formula; symmetry; case; theory; remark; result; observed
zinc-blende cadmium monosulfide; F-43m; -; PET-OMat-S (machine-learned potential); -; V/N 26.1 A^3/atom; volume = 24.81 Å³/atom (diffraction)
monoclinic TiSnSi2O8; Pm; -; HSE06; doubtful: it includes the strain energy of another functional's geometry; energy of mixing ΔE_mix (reference states: SnSiO4 and TiSiO4, both in space group Pmn21) 7.616 meV per atom; -
tetragonal CuSnO2 (copper tin oxide); P4mm; isolated sheet, 2 monolayers; rev-vdW-DF2; doubtful; work function φ 5.41 eV; -
monoclinic intermetallic W2Mo5; C2/m; tantalum dopant on a molybdenum site (site 3 of 3), 1 out of 20; WC; -; mean density of states in a window of roughly ±0.4 eV centred on EF 0.566 states/eV per atom; -
fcc scandium(II) hydride(110) slab; -; t_film = 10.0 Å; r2SCAN; -; mean density of states in a window of roughly ±0.2 eV centred on EF 0.242 states/eV per atom; -
InGaSe2; R3m; Pb substituting for Ga, 14.3% Pb; LDA; doubtful; "M_tot per cell 0.425 μ_B; max. atomic spin moment ms 0.104 μ_B"; -
monoclinic HfZrTi2O8 (hafnium zirconium titanium oxide); Pm; -; LDA; -; "a 6.078 angstrom; b 3.813 angstrom; cell length c 9.290 angstrom; lattice parameter β (conventional cell) 90.02 °"; -
rhombohedral Ga2Al3PSb4(11-20) slab; R3m; t_film = 4.2 Å; r2SCAN; -; γ_surf 0.49 J m-2; -
MoGeSi; Pmn21; (100) surface, 10.1 Å film; LDA; -; γ_surf 2.35 J m-2; -
cubic intermetallic YAu4In; F-43m; -; PBE; -; mean density of states in a window of roughly ±0.4 eV centred on EF 0.235 states/eV per atom; -
WMoCuAl5; P4/mmm; neutral Al-on-Cu antisite, 32-atom cell; PBEsol; doubtful; mean density of states in a window of roughly ±0.4 eV centred on EF 0.247 states/eV per atom; -
trigonal intermetallic AuNiPdSn; P3m1; -; WC; -; "mean density of states in a window of roughly ±0.2 eV centred on EF 0.506 states/eV per atom; average Fermi velocity 4.801 10⁵ m/s"; -
CuSbPCl; P3m1; sheet, 4 layers; LDA; doubtful; work function φ 6.37 eV; -
orthorhombic ordered Si0.5Ge0.5; Pmc2_1; neutral germanium on the silicon site (next to 3 Ge and 1 Si), Ge-rich limit, 24-atom supercell; LDA; -; formation energy E_f 0.02 eV; -
hexagonal W2CSi; P-6m2; -; PBEsol; -; Debye temperature from elastic wave velocities 516.2 K; -
trigonal MoAlSi (molybdenum aluminum silicide); P3_212; (0001)-oriented surface, t_film = 11.0 Å; PBEsol; -; "mean NN distance 2.552 angstrom; film thickness (nucleus to nucleus) 8.897 angstrom; minimum interatomic distance 2.496 angstrom"; -
tetragonal ordered PbS0.8Te0.2; I4/m; -; PET-OMat-S (machine-learned potential); without LO-TO splitting; top zone-centre optical mode 198 cm-1; -
aluminium arsenide (AlAs); -; silicon dopant on an aluminum site, 1 out of 16; r2SCAN; -; "a 5.666 angstrom; average distance from the impurity site to the 4 nearest atoms 2.413 angstrom; relative variation of the volume per atom -0.521 %"; -
orthorhombic ordered CuSe0.5Te0.5; Pmm2; isolated sheet, 2 monolayers; PBE+D3(BJ); doubtful; work function φ 5.13 eV; -
orthorhombic intermetallic La3Pb7(100) slab; Cmmm; t_film = 4.8 Å; PBEsol; -; work function φ 3.49 eV; -
tetragonal ordered PbS0.8Se0.2; I4/mmm; -; LDA; doubtful: the gap is so narrow that the bands may be crossed or inverted; theoretical Eg (direct) 0.022 eV; -
rhombohedral Nb3V3As2 (niobium vanadium arsenide); R32; -; PBE; doubtful: it includes the strain energy of another functional's geometry; energy of mixing ΔE_mix (reference states: V3As and Nb3As, both in space group Pm-3n) 48.83 meV per atom; -
orthorhombic ordered GeS0.5Se0.5; Pmc2_1; isolated sheet, 3 monolayers; PBE0@PBE; doubtful; IP 5.37 eV; GeS0.5Se0.5 (alloy, Pnma): ionisation energy = 5.6 eV (XPS)
Bi2Te3; R-3m; sheet, 3 layers; LDA; -; theoretical E_gap 0.39 eV; Bi2Te3 (R-3m): band gap = 0.1 eV (film, 2 layers, Scanning tunnelling spectroscopy)
monoclinic ordered Al1.5Ga0.5O3; Cm; neutral vacant oxygen site (site 2 of 6), supercell size: 30 atoms; PBEsol; -; "average outward relaxation of the first-neighbor shell around the defect -0.132 angstrom; maximum host-atom displacement 0.173 angstrom"; -
orthorhombic SrCaC2O6; Pmc2_1; -; PBEsol; -; harmonic average of the effective mass of holes over crystal directions 3.859 m_0; -
trigonal Ga2NP; P3m1; -; PBEsol; -; V/N 15.5 A^3/atom; -
orthorhombic CsKAg2TiTe4; Pma2; -; r2SCAN; -; theoretical E_gap 1.12 eV; -
ferroelectric lithium metatantalate; R3c; titanium dopant on a tantalum site, 1 out of 8; PBEsol+U; -; "theoretical max. energy gap near EF 3.518 eV; theoretical HOMO-LUMO energy gap ΔEHL 0.000 eV"; undoped LiTaO3 (R3c): band gap = 4.7 eV
perovskite strontium tin oxide(100) slab; Pnma; t_film = 8.7 Å; rigid-ion Morse (force field); -; γ_surf 1.71 J m-2; -
SnTe2; Pa-3; (001) surface, 14.9 Å film; PBEsol; -; γ_surf 0.14 J m-2; -
hexagonal molybdenum monophosphide(11-20) slab; -; t_film = 8.0 Å; revPBE; -; mean density of states in a window of roughly ±0.2 eV centred on EF 0.907 states/eV per atom; -